{"formula": "monoclinic SnSSe", "sg": "P21/m, #11", "case": "two-dimensional crystal, 3-layer", "lab value": "SnSSe (alloy, P-3m1): band gap 1.59 eV (nanostructure, diffuse reflectance)", "xc": "r2SCAN+D3(BJ)", "computed band gap [eV]": 1.05}
{"formula": "trigonal Cs2LiGaH6 (cesium lithium gallium hydride)", "sg": "P-3m1, #164", "xc": "HSE06+D3(BJ)", "computed band gap [eV]": 2.73}
{"formula": "triclinic K8TiPbO8 (potassium titanium lead oxide)", "sg": "P1, #1", "xc": "PBEsol", "computed band gap [eV]": 1.91}
{"formula": "Sn2Ge2S4Te3Se", "case": "sheet", "xc": "revPBE+D3", "computed band gap [eV]": 0.00}
{"formula": "B4N3P", "sg": "R-3m", "case": "sheet, 1 layer", "xc": "r2SCAN+D3(BJ)", "computed band gap [eV]": 3.65}
{"formula": "aluminium phosphide", "case": "(110)-oriented film, ~8 Å thick", "xc": "revPBE", "computed band gap [eV]": 1.50}
{"formula": "rhombohedral zinc metasilicate", "sg": "R3c, #161", "xc": "HSE06", "computed band gap [eV]": 5.75}
{"formula": "In4AlGaP6", "sg": "P1", "xc": "LDA", "computed band gap [eV]": 0.87}
{"formula": "monoclinic titanium orthosilicate", "sg": "P21, #4", "case": "(0 0 1) surface, 4.8 Å thick film", "xc": "HSE06", "computed band gap [eV]": 2.22}
{"formula": "monoclinic ordered GaSe0.875S0.125", "sg": "Cm, #8", "case": "two-dimensional crystal, 1-layer-thick film", "xc": "HSE06@PBE", "computed band gap [eV]": 2.85}
{"formula": "CuInO2", "sg": "P3m1", "xc": "r2SCAN", "computed band gap [eV]": 0.00}
{"formula": "B2 AuZn", "sg": "Pm-3m, #221", "case": "(1 1 0) surface, 9.0 Å thick film", "lab value": "bulk AuZn (CsCl type, Pm-3m): band gap 0 eV (a metal, no gap)", "xc": "PBE", "computed band gap [eV]": 0.00}
{"formula": "monoclinic ordered Hg0.25Zn0.75S", "sg": "Cm, #8", "case": "(0 1 0) surface, 5.8 Å thick film", "xc": "PBEsol+D3(BJ)", "computed band gap [eV]": 2.17}
{"formula": "zinc aluminate spinel", "xc": "SCAN", "computed band gap [eV]": 4.44}
{"formula": "trigonal Ge2SbInS5", "sg": "P3m1, #156", "xc": "LDA", "computed band gap [eV]": 0.74}
{"formula": "rhombohedral ordered In0.4Ga0.2Al0.4P", "sg": "R3m, #160", "xc": "revPBE+D3(BJ)", "computed band gap [eV]": 1.02}
{"formula": "trirutile magnesium tantalate", "case": "(0 0 1) surface, 4.6 Å thick film", "lab value": "bulk MgTa2O6 (P42/mnm): band gap 4.28 eV (absorption edge in optical transmission)", "xc": "HSE06@PBE", "computed band gap [eV]": 3.64}
{"formula": "full-Heusler VCo2Sn", "case": "(1 1 0) surface, 4.3 Å thick film", "xc": "PBE", "computed band gap [eV]": 0.00}
{"formula": "CdI2-type magnesium iodide", "xc": "HSE06@PBE", "computed band gap [eV]": 4.46}
{"formula": "SiGe", "sg": "Pmma", "case": "(001) surface, 22.4 Å film, hydrogen-capped", "lab value": "Si0.5Ge0.5 (alloy, amorphous): optical gap 1.43 eV (film, hydrogenated a-Si,Ge:H, about 50 at.% Ge, magnetron sputtered, Tauc plot)", "xc": "HSE06@PBE", "computed band gap [eV]": 1.28}
{"formula": "Bi2Se2Te", "case": "two-dimensional crystal", "xc": "optB86b-vdW", "computed band gap [eV]": 1.07}
{"formula": "PdSbSe", "sg": "P213", "case": "(001) surface, 6.3 Å film", "lab value": "bulk PdSbSe (phase not stated): band gap 0 eV (a metal, no gap)", "xc": "PBE", "remark": "doubtful: the gap is so narrow that the bands may be crossed or inverted", "computed band gap [eV]": 0.08}
{"formula": "WMoO6", "sg": "Pm", "case": "sheet, 2 layers", "xc": "PBE0@PBE", "computed band gap [eV]": 3.02}
{"formula": "monoclinic TiPd3Si3Ge", "sg": "Pm, #6", "xc": "PBE", "computed band gap [eV]": 0.00}
{"formula": "GaAlO3", "sg": "R32", "lab value": "GaAlO3 (alloy, R-3c): band gap 6.45 eV (film, XPS energy-loss onset)", "xc": "GW (G0W0@PBEsol)", "computed band gap [eV]": 6.33}
{"formula": "CaAl2Si2-type BaCd2As2", "sg": "P-3m1, #164", "lab value": "band gap 0.73 eV (powder, photoluminescence)", "xc": "PBEsol", "computed band gap [eV]": 0.29}
{"formula": "monoclinic intermetallic Cr3Fe2", "sg": "C2/m, #12", "case": "(1 0 0) surface, 5.7 Å thick film", "xc": "LDA", "computed band gap [eV]": 0.00}
{"formula": "monoclinic MnFeP2S6", "sg": "C2, #5", "case": "two-dimensional crystal, 2-layer", "xc": "rev-vdW-DF2", "computed band gap [eV]": 0.00}
{"formula": "rhombohedral ordered LiTa0.5Nb0.5O3", "sg": "R3, #146", "xc": "HSE06@PBE", "computed band gap [eV]": 5.44}
{"formula": "elemental silver", "case": "(0 0 1) surface, 6.1 Å thick film", "lab value": "bulk Ag (Fm-3m): band gap 0 eV (a metal, no gap)", "xc": "r2SCAN", "computed band gap [eV]": 0.00}
{"formula": "orthorhombic ordered CdSe0.6Te0.4", "sg": "Imm2, #44", "lab value": "CdSe0.6Te0.4 (hexagonal, P63mc): band gap 1.55 eV (film, optical absorption)", "xc": "HSE06@PBE", "computed band gap [eV]": 0.94}
{"formula": "L10 CoPt", "sg": "P4/mmm, #123", "case": "(1 1 0) surface, 9.4 Å thick film", "lab value": "bulk CoPt (phase not stated): band gap 0 eV (metallic, no gap)", "xc": "revPBE", "computed band gap [eV]": 0.00}